Computed values

We ran optB88-vdW//rev-vdW-DF2 on the (100) surface of HfSi [Pnma] (outer planes as cut: Hf/Hf/Si/Si at depths of 0.0/1.0/1.9/2.5 Å, axes: 6.9 × 3.8 × 5.2 Å) (remark: not checked against measurements) and found that its vacuum work function is 3.90 eV. When TiSi2 (Fddd) is measured, the work function is 4.53 eV (photoemission in ultrahigh vacuum). When a (111)-oriented TiSi2 surface [Fddd] (outer planes as cut: Ti/Si/Si/Si at depths of 0.0/0.3/1.3/1.5 Å, axes: 4.8 × 8.3 × 8.5 Å) is calculated with RPBE//rev-vdW-DF2 (remark: not checked against measurements), the vacuum work function is 3.22 eV. We ran RPBE on rescaled PBEsol geometries on a (221)-oriented CoSi2 surface (structure: fluorite (C1), reconstruction: none, vicinal to: (111), terrace termination: full Si-Co-Si layer, edge termination: third lowest in PBEsol energy at mid-range μ, least coordinated atom: Co (CN 4), Si deficiency relative to bulk and terraces: 1 per period) (remark: not checked against measurements) and found that its vacuum work function is 4.52 eV. When a (100)-oriented Mo5Si3 surface [I4/mcm] (outer planes as cut: Mo2/Si2/Mo2/Mo2 at depths of 0.0/0.9/1.4/1.9 Å, axes: 9.7 × 9.7 × 4.9 Å) is calculated with optB88-vdW//rev-vdW-DF2 (remark: not checked against measurements), the vacuum work function is 4.21 eV. When Cu(110) under 1.5% of biaxial tension is calculated with r2SCAN+rVV10, the vacuum work function is 4.48 eV. We ran LDA on rescaled PBEsol geometries on a (331)-oriented NiSi2 surface (fluorite structure, unreconstructed, terrace ending in a whole Si-Ni-Si layer, vicinal to (111), second lowest-energy edge termination in PBEsol at midway chemical potentials, whose least coordinated atom is Ni with 4 neighbours, with 1 fewer Si atom per period than the crystal and its terraces would have) (remark: not checked against measurements) and found that its vacuum work function is 4.92 eV. Experimentally, Al (Fm-3m) has a work function of 4.24 eV (298 K, contact potential difference). When a (311)-oriented Al surface [Fm-3m] (surface relaxed with 1×1 periodicity, 15.6 Å slab terminated at a 1.20 Å interplanar gap) is calculated with DFT (r2SCAN), the vacuum work function is 4.25 eV. We ran DFT (r2SCAN) on a (111)-oriented CoAl surface [Pm-3m] (asymmetric Al/Co-terminated (1×1) slab, 16.3 Å thick, cut across a 0.81 Å interlayer gap and relaxed) (remark: r2SCAN probably overstates the clean faces' magnetism) and found that its vacuum work function (on the side cut with Al outermost) is 4.68 eV and its vacuum work function (on the side cut with Co outermost) is 3.88 eV. We ran DFT (r2SCAN) on cleavage through a sheet of Mg on Rh sites in the (111) plane of Rh [Fm-3m] (4.0 Mg per nm² or 1 per 4 primitive cells of the plane, neutral cell, cut between atomic planes 2.19 Å apart, with Mg on the relaxed surface after cleaving) and found that its vacuum work function (of the face with Mg) is 4.68 eV. Experimentally, PtSi (Pnma) has a work function of 5.4 eV (300 K). We ran optB88-vdW//rev-vdW-DF2 on a (201)-oriented PtSi surface [Pnma] (outer planes as cut: Pt/Si/Si/Pt at depths of 0.0/0.3/0.6/0.9 Å, axes: 5.7 × 3.6 × 6.0 Å) (remark: not checked against measurements) and found that its vacuum work function is 5.10 eV. In the lab, IrSi (Pnma) shows a work function of 5.08 eV (photoemission in UHV). When the (101) surface of IrSi [Pnma] (outer planes as cut: Si/Si/Si/Ir2 at depths of 0.0/1.0/1.5/1.7 Å, axes: 5.6 × 3.3 × 6.3 Å) is calculated with optB88-vdW//rev-vdW-DF2 (remark: not checked against measurements), the vacuum work function is 5.12 eV. When cleavage through a sheet of Be on Ru sites in the (0001) plane of Ru [P63/mmc] (3.95 Be per nm² or 1 per 4 primitive cells of the plane, neutral cell, cut between atomic planes 2.13 Å apart, with Be on the relaxed surface after cleaving) is calculated with DFT (r2SCAN), the vacuum work function (of the face with Be) is 4.77 eV. Experimentally, TiN (Fm-3m) has a work function of 4.5 eV (approximate value). We ran LDA on rescaled PBEsol geometries on a (112)-oriented TiN surface [Fm-3m] (unreconstructed, vicinal to N-terminated (111), most stable step-edge termination (PBEsol, mid-range chemical potentials), lowest-coordinated atom 3-fold N, deficit of 0.33 N atoms per period relative to bulk plus terraces) (remark: not checked against measurements) and found that its vacuum work function is 5.61 eV. As measured, CoSi (P213) has a work function of 4.87 eV (polycrystal). When a (310)-oriented CoSi surface [P2_13] (outer planes as cut: Si/Co/Si/Co at depths of 0.0/0.1/0.4/0.6 Å) is calculated with r2SCAN+rVV10//rev-vdW-DF2 (remark: not checked against measurements), the vacuum work function is 4.61 eV. As measured, Al3Ta (phase not stated) has a work function of 3 eV (1500 K, approximate). When a (211)-oriented Al3Ta surface [I4/mmm] (outer planes as cut: Al/Al/Al/Ta at depths of 0.0/0.4/0.8/1.3 Å, axes: 3.8 × 3.8 × 8.6 Å) is calculated with rev-vdW-DF2 (remark: not checked against measurements), the vacuum work function is 4.34 eV. We ran rev-vdW-DF2 on a (213)-oriented Al3Ti surface [I4/mmm] (outer planes as cut: Al/Ti/Al/Al at depths of 0.0/0.4/0.7/1.1 Å, axes: 3.8 × 3.8 × 8.6 Å) (remark: not checked against measurements) and found that its vacuum work function is 4.30 eV. We ran RPBE//rev-vdW-DF2 on the (112) surface of CuAl2 [I4/mcm] (outer planes as cut: Al2Cu2/Al/Al/Al2Cu2 at depths of 0.0/0.7/1.4/2.1 Å, axes: 6.0 × 6.0 × 4.9 Å) (remark: not checked against measurements) and found that its vacuum work function is 4.41 eV. We ran r2SCAN+rVV10//rev-vdW-DF2 on the (10-10) surface of Ni2Al3 [P-3m1] (outer planes as cut: Al/AlNi/AlNi/Al at depths of 0.0/1.2/2.3/3.5 Å, axes: 4.0 × 4.0 × 4.9 Å) (remark: not checked against measurements) and found that its vacuum work function is 4.01 eV. We ran r2SCAN+rVV10 on 2 ML of pseudomorphic W on Ta(110) (remark: the added element's arrangement is assumed) and found that its vacuum work function is 4.76 eV. Experiment gives Ni2Si (Pnma) a work function of 4.9 eV. We ran rev-vdW-DF2 on a (101)-oriented Ni2Si surface [Pnma] (outer planes as cut: Ni/Ni/Ni/Si at depths of 0.0/0.3/0.4/0.7 Å, axes: 5.0 × 3.7 × 7.0 Å) (remark: not checked against measurements) and found that its vacuum work function is 4.98 eV. Experiment gives NiSi (Pnma) a work function of 4.82 eV. When the (102) surface of NiSi [Pnma] (outer planes as cut: Ni/Ni/Si/Ni at depths of 0.0/0.6/1.2/1.3 Å, axes: 5.2 × 3.4 × 5.6 Å) is calculated with rev-vdW-DF2 (remark: not checked against measurements), the vacuum work function is 4.39 eV. We ran RPBE//rev-vdW-DF2 on a (011)-oriented RhSi surface [Pnma] (outer planes as cut: Si2/Si2/Rh2/Rh2 at depths of 0.0/1.1/1.8/2.1 Å, axes: 5.6 × 3.1 × 6.4 Å) (remark: not checked against measurements) and found that its vacuum work function is 4.37 eV. We ran r2SCAN+rVV10//rev-vdW-DF2 on a (110)-oriented PdAl surface [P2_13] (outer planes as cut: AlPd/Al/Al/AlPd at depths of 0.0/0.7/1.1/1.7 Å) (remark: not checked against measurements) and found that its vacuum work function is 4.67 eV. We ran optB88-vdW//rev-vdW-DF2 on the (010) surface of ScSi [Cmcm] (outer planes as cut: Sc/Si/Si/Sc at depths of 0.0/0.6/2.2/2.7 Å, axes: 4.0 × 9.9 × 3.7 Å) (remark: not checked against measurements) and found that its vacuum work function is 2.97 eV. We ran RPBE//rev-vdW-DF2 on a (311)-oriented PtAl2 surface [Fm-3m] (outer planes as cut: Al/Al/Pt/Al at depths of 0.0/0.9/1.3/1.8 Å) (remark: not checked against measurements) and found that its vacuum work function is 3.97 eV. When Co(0001) surface alloy with 25 at.% Sn in the outermost layer is calculated with RPBE (remark: the added element's arrangement is assumed), the vacuum work function is 4.14 eV. When the (4 4 -1) surface of RuAl [Pm-3m] (unreconstructed, vicinal to (110), second lowest-energy edge termination in PBEsol at midway chemical potentials, whose least coordinated atom is Ru with 7 neighbours, with 0.5 fewer Al atoms per period than the crystal and its terraces would have) is calculated with RPBE on rescaled PBEsol geometries (remark: not checked against measurements), the vacuum work function is 4.58 eV. When a (101)-oriented Rh2Si surface [Pnma] (outer planes as cut: Rh/Rh/Si/Rh at depths of 0.0/0.2/0.5/0.8 Å, axes: 5.5 × 3.9 × 7.4 Å) is calculated with optB88-vdW//rev-vdW-DF2 (remark: not checked against measurements), the vacuum work function is 4.99 eV. As measured, Mo (bcc, Im-3m) has a work function of 4.6 eV. We ran LDA on rescaled PBEsol geometries on the (750) surface of Mo [Im-3m] (unreconstructed, vicinal to (110)) (remark: not checked against measurements) and found that its vacuum work function is 4.63 eV. Experimentally, ZrAl3 (phase not stated) has a work function of 3.31 eV (1400 K, approximate). When a (112)-oriented ZrAl3 surface [I4/mmm] (outer planes as cut: Al2/AlZr/Al2/AlZr at depths of 0.0/0.7/1.3/2.0 Å, axes: 4.0 × 4.0 × 17.3 Å) is calculated with rev-vdW-DF2 (remark: not checked against measurements), the vacuum work function is 4.35 eV. We ran DFT (PBEsol) on Ir(111) surface alloy with 25 at.% Bi in the outermost layer (remark: the added element's arrangement is assumed) and found that its vacuum work function is 4.18 eV. We ran r2SCAN+rVV10//rev-vdW-DF2 on the (111) surface of TiSi [Pnma] (outer planes as cut: Si/Si/Ti/Si at depths of 0.0/0.3/1.0/1.1 Å, axes: 6.5 × 3.6 × 5.0 Å) (remark: not checked against measurements) and found that its vacuum work function is 4.75 eV.